Simulation summary

HfNbAlC in P-6m2, P-6m2 order with 33% unlike pairs by RPBE (remark: doubtful: it includes the strain energy of another functional's geometry) -> energy relative to the P-3m1 order -19.45 meV/atom
Ag1 Cu2 In1 in No. 156 by MACE-MPA-0 (machine-learned potential) -> volume 16.9 Å³/atom
Ge1 O4 Sn1 in No. 65, sheared by +0.75% between the [100] and [001] axes by GW (G0W0 from PBE) -> calculated band gap 2.66 eV
wurtzite ZnO, uniaxially strained by +0.75% along [112̄0] by PBEsol (remark: without LO-TO splitting) -> highest zone-center phonon 528 cm-1 [measured: ZnO (P63mc): highest zone-centre phonon 552 cm⁻¹ (the silent B1 mode, at 10 K, by inelastic neutron scattering, on a single crystal)]